First-principles data

Rh$_{5}$Al$_{3}$ (space group Cmmm) was studied in r2SCAN, where its V/N equals 13.5 A^3/atom.
Within PBEsol, Ba$_{2}$ZnO$_{2}$BrCl (space group Cm) is found to have a shear sound speed (polycrystalline) of 1.891 km/s and a Debye temperature from elastic constants of 220.3 K.
Be4CdS5 (space group I-4m2) was studied in PBEsol (remark: without LO-TO splitting), where its ω$_{max}$(Γ) equals 634 cm^-1.
Within HSE06, sodium metathioantimonite (space group R3m) is found to have a formation energy from the elements of -0.62 eV atom⁻¹.
In$_{2}$Ga$_{3}$N$_{3}$Sb$_{2}$ (space group R3m) was studied in MACE-MPA-0 (machine-learned potential), where its second-order elastic constant C$_{11}$ equals 100.1 GPa, its second-order elastic constant C$_{12}$ equals 45.47 GPa, its second-order elastic constant C$_{13}$ equals 36.57 GPa, its second-order elastic constant C$_{33}$ equals 82.22 GPa and its second-order elastic constant C$_{44}$ equals -2.88 GPa.
hexagonal boron nitride (+4.5% [1$\bar{1}$00]/[0001] shear strain) was studied in rVV10 (remark: doubtful: the differences between the cells may be largely numerical noise or rounding; without LO-TO splitting), where its ω$_{max}$(Γ) equals 1324 cm^-1. In experiments on unstrained BN (hexagonal, AA' stacking, P63/mmc), the highest zone-centre phonon is 1366 cm⁻¹ (Raman spectroscopy).
Within rev-vdW-DF2, Cd$_{2}$Hg$_{2}$SeTe$_{3}$ (space group Pmm2) is found to have a Voigt–Reuss–Hill shear modulus of 11.27 GPa, a Young's modulus (Voigt–Reuss–Hill average) of 30.75 GPa, a Poisson's ratio (Voigt–Reuss–Hill average) of 0.364, a polycrystalline longitudinal elastic wave velocity v$_{l}$ of 2.860 km/s, a shear sound speed (polycrystalline) of 1.322 km/s and a Debye temperature from elastic constants of 135.5 K.
BeSe2 (space group C2/m) was studied in r2SCAN (remark: doubtful), where its formation energy from the elements equals -0.24 eV atom⁻¹.
Within PBEsol, ScY$_{2}$P (space group R$\bar{3}$m) is found to have a bulk resistivity at room temperature of 82.1 μΩ cm.
BaTi$_{2}$P$_{2}$ (space group I4/mmm) was studied in r2SCAN+SOC, where its density of electronic states g(E) within roughly 0.2 eV on either side of the Fermi level equals 0.793 states/eV per atom.
Within PET-OMat-S (machine-learned potential), Ag$_{2}$ZnPbS$_{4}$ (space group I$\bar{4}$2m) (under 3 GPa) is found to have a softest optical mode frequency at q = 0 (negative if unstable) of 39.96 cm^-1.
Ca$_{2}$Mg$_{4}$SSe$_{5}$ (space group P$\bar{1}$) was studied in r2SCAN, where its mean bond length at the Ca site for 6-fold coordination equals 2.871 Å.